Calculated properties

crystal & space group & case & functional & remark & result & lab value \\
\hline
ordered In0.8Ga0.2Sb & I-4 & - & mBJ & - & effective mass of electrons 0.02 m0 & - \\
Ba2SrCaS4 & P2/m & - & LDA & doubtful & effective mass of electrons 0.43 m0 & - \\
CuIn2Bi & R3m & at 6 GPa & OFR2 & - & density of states within about 0.2 eV of the Fermi energy 0.414 states/eV per atom; average Fermi velocity 9.335 10⁵ m/s & - \\
Nb6MnAl & Pm-3 & - & PET-OMat-S (machine-learned potential) & - & cell volume per atom 17 Å3/atom & - \\
MoSbO5 & C2/c & at 4 GPa & PBEsol & - & cell volume per atom 12 Å3/atom & - \\
In4GaAlAs6 & Cm & -1.6% biaxial strain in the (001) plane & PBEsol & - & strain energy E_s 5.035 meV per atom; mean in-plane normal stress in the tension-positive convention -1.938 GPa & - \\
Sr2AuGa & Amm2 & - & r2SCAN & - & aggregate shear-wave velocity V_S 1.425 km s⁻¹; Debye characteristic temperature from elastic data 152.5 K & - \\
indium oxide & C2/m & at 2 GPa & PBEsol & - & cell volume per atom 12 Å3/atom & In2O3 (R-3c) at ambient pressure: volume 12.61 Å³/atom (diffraction) \\
Ca3Au2AgTl3 & P-62m & +3% biaxial strain in the (0001) plane, other dimensions held & PBEsol & - & mean in-plane normal stress in the tension-positive convention 3.509 GPa & - \\
CoReAs2 & P6_3/mmc & - & PBEsol & without LO-TO splitting & highest optical phonon frequency at Γ 269 1/cm & - \\
Ta5Nb4 & Fmmm & -0.75% uniaxial strain along [010] & PBEsol & - & density of states within about 0.2 eV of the Fermi energy 1.376 states/eV per atom; strain energy E_s 0.467 meV per atom; uniaxial stress σ (positive in tension) -1.291 GPa & - \\
Au5Co & Cmmm & - & LDA & - & density of states within about 0.2 eV of the Fermi energy 1.185 states/eV per atom; spin polarization near E_F -74.94 %; largest local magnetic moment (spin contribution) 1.647 μ_B & - \\
ZrAuIn & P4_2/mmc & - & optB86b-vdW & doubtful: it includes the strain energy of another functional's geometry & energy per atom referenced to the F-43m atomic arrangement 307.1 meV per atom & - \\
KAsHf2O6 & Amm2 & at 3 GPa & r2SCAN & - & a-axis lattice constant 8.092 Å; unit-cell parameter b 5.662 Å; lattice constant c 5.889 Å; mass density 6.979 g/cm3; average nearest-neighbor distance 2.035 Å; minimum first-shell distance around O 1.766 Å & - \\
HfCuF6 & R-3 & - & SevenNet-0 (machine-learned potential) & - & elastic stiffness constant C11 18.16 GPa; elastic stiffness constant C12 8.87 GPa; elastic stiffness constant C13 15.59 GPa; elastic stiffness constant C33 56.09 GPa; elastic stiffness constant C44 2.13 GPa & - \\
TaInF3 & Pm-3m & - & TASK & doubtful: a missing or small moment may come from starting with too little spin, or none & calculated electronic band gap 0.0 eV & - \\
DyRu2BP & Cmcm & - & HSE06 & - & net magnetization 1.0 Bohr magnetons per atom & - \\
Ge5Si4C & Imm2 & +3% biaxial strain in the (001) plane & PBEsol & - & density of states within about 0.2 eV of the Fermi energy 0.090 states/eV per atom; strain energy E_s 15.89 meV per atom; mean in-plane normal stress in the tension-positive convention 4.327 GPa & - \\
TiRh7 & Fm-3m & +1% biaxial strain in the (110) plane & HSE06 & - & strain energy E_s 4.627 meV per atom; mean in-plane normal stress in the tension-positive convention 5.343 GPa & - \\
PdS2Br6 & P-1 & at 8 GPa & rev-vdW-DF2 & - & cell volume per atom 22 Å3/atom & - \\
Ta3Ni & Pm-3n & - & AM05 & - & density of states within about 0.2 eV of the Fermi energy 0.980 states/eV per atom & - \\
C7H8S & P2_1 & +3.6% biaxial strain in the (010) plane & r2SCAN+D4 & - & hole eff. mass (directional harmonic avg.) 5.212 m0 & - \\
Hf3Te2Se & R32 & - & PBEsol & - & wavenumber of the lowest-lying optical phonon at the Brillouin zone centre (negative if imaginary) 91.38 1/cm & - \\
Cu2VSeS3 & Cm & - & r2SCAN+D3(BJ) & - & reflectance R at λ = 589 nm 31.04 %; 589 nm refractive index 3.143; 589 nm extinction coefficient 1.033; 193 nm refractive index 1.691; 193 nm extinction coefficient 1.129 & - \\